First-principles data

With HSE06, we obtain for trigonal Sr3Ga3Ge2TaO14 [No. 150] (remark: without LO-TO splitting) a top optical phonon of 843 cm-1.

With r²SCAN, we obtain for the monoclinic Mg2Ge2AsP3(210) surface [No. 5] a surface energy of 0.80 J/m2.

With r²SCAN, we obtain for Ruddlesden-Popper SrSm2Al2O7 a bulk modulus of 189 GPa. Experiment gives it a bulk modulus of 159.8 GPa (polycrystal, sound velocity).

Calculations on rhombohedral HgGa4Sb4Te [No. 160] with r²SCAN yield a volume of 30.0 Å³/atom.

With r²SCAN, we obtain for Zn4BeS5 [I-4] a shear modulus of 41 GPa and a Young's modulus of 105 GPa.

With r²SCAN, we obtain for monoclinic Cd3TeS2 [No. 9] a volume of 28.3 Å³/atom.

With AMSET without the carriers' screening of phonons (r2SCAN's bands fitted to HSE06's, with spin-orbit coupling), we obtain for ZnInAsS [R3m] a share of polar phonons in the pure crystal's scattering of holes at 600 K of 92 %, a ratio of the best axis's peak power factor with holes at 600 K by AMSET to the worst axis's at that doping of 26.9, a peak power factor with holes at 600 K by AMSET along the best axis of 14.4 μW/(cm K²), a conductivity with 10¹⁹ holes per cm³ at 600 K by AMSET of 51 S/cm and a mobility with 10¹⁹ holes per cm³ at 600 K by AMSET of 32 cm²/(V s).

With r2SCAN+U, we obtain for orthorhombic copper tetraborate [No. 63] a computed Kane energy of the transition across the least direct gap of 0.01 eV, a computed height of the onset of absorption above the band gap of 0.20 eV, a birefringence at 589 nm of 0.164 and a refractive index at 589 nm of 1.89.

Calculations on the tetragonal Zr3P(110) surface [No. 86] with r²SCAN yield a surface energy of 1.82 J/m2.

With r2SCAN+rVV10, we obtain for MgZnTeSe [R3m] a lattice thermal conductivity in its best direction at 300 K by the Boltzmann equation in r2SCAN of 15.03 W/(m K).

With r²SCAN, we obtain for Ni8Ir3 [C2/m] a volume of 11.7 Å³/atom.

With r2SCAN, for the best-conducting or the mean polarisation, we obtain for cubic Ta3SiN4 [No. 221] (remark: above a zero of ε1 at 5.00 eV that is too damped to count) an energy of the lowest plasmon for the best-conducting or the mean polarisation of 21.76 eV.

With HSE06, with r2SCAN's spin-orbit correction, we obtain for orthorhombic Hg2TeO5 [No. 33] a computed band gap in the photodiode of 1.83 eV.

Calculations on trigonal FeCo4Al [No. 156] with r²SCAN yield a volume of 11.3 Å³/atom.

With r²SCAN, we obtain for orthorhombic Nb5W [No. 65] a shear modulus of 30 GPa and a Young's modulus of 85 GPa.

Calculations on hexagonal ordered InSe0.75S0.25 [No. 186] with AMSET without the carriers' screening of phonons (r2SCAN's bands fitted to HSE06's, with spin-orbit coupling) yield a mobility of electrons at 300 K by AMSET of 468 cm²/(V s), a peak power factor with electrons at 300 K by AMSET of 3.7 μW/(cm K²), a Seebeck coefficient with 10¹⁹ electrons per cm³ at 300 K by AMSET of -98 μV/K, a peak figure of merit with electrons at 300 K for an assumed lattice of 0.10, a mobility of electrons at 300 K by AMSET along the second-best axis of 422 cm²/(V s) and a rate at which polar phonons scatter electrons in the pure crystal at 300 K of 23.4 per ps.

Calculations on tetragonal ordered AlSb0.5As0.5 [No. 122] with HSE06+D3 yield a computed band gap of 1.77 eV.

Calculations on orthorhombic Sr2MnAs2 [No. 72] with HSE06 yield a computed band gap of 1.77 eV.

With r2SCAN+rVV10, we obtain for CaCu5-type SrPt5 a net moment of 0.00 μB/atom.

Calculations on mitrofanovite Pt3Te4 [R-3m] with RPA on RPBE's orbitals, for rev-vdW-DF2's lowest face yield a surface energy by the RPA of 0.33 J/m².

With r2SCAN+rVV10, we obtain for monoclinic LaBiS3 [No. 11] a lattice thermal conductivity along a at 300 K by the Boltzmann equation in r2SCAN of 1.39 W/(m K), a lattice thermal conductivity along b at 300 K by the Boltzmann equation in r2SCAN of 2.73 W/(m K), a lattice thermal conductivity along c at 300 K by the Boltzmann equation in r2SCAN of 1.86 W/(m K), a free path beyond which half of the heat is carried at 300 K by the Boltzmann equation in r2SCAN of 19.5 nm, a mean lattice thermal conductivity with one isotope of each element at 300 K by the Boltzmann equation in r2SCAN of 1.99 W/(m K) and a share of the heat-carrying phonons' scattering that is by four-phonon collisions at 300 K by the Boltzmann equation in r2SCAN of 7.9 %.

With isotropic Eliashberg theory in PBEsol, we obtain for orthorhombic Y3As2Se [No. 71] a superconducting temperature by isotropic Eliashberg theory of 0.0 K.

Calculations on monoclinic CaVSi2O6 [No. 15] with r2SCAN+U+rVV10 yield a share of the heat-carrying phonons' scattering that is by four-phonon collisions at 300 K by the Boltzmann equation in r2SCAN+U of 9.0 % and a free path beyond which half of the heat is carried at 300 K by the Boltzmann equation in r2SCAN+U of 28.8 nm.

With r2SCAN's bands with HSE06's correction to the gap (with spin-orbit coupling), we obtain for tetragonal RbSn [No. 142] (temperature: 600, carriers: holes, doping: 19) a computed band gap with spin-orbit coupling of 1.23 eV.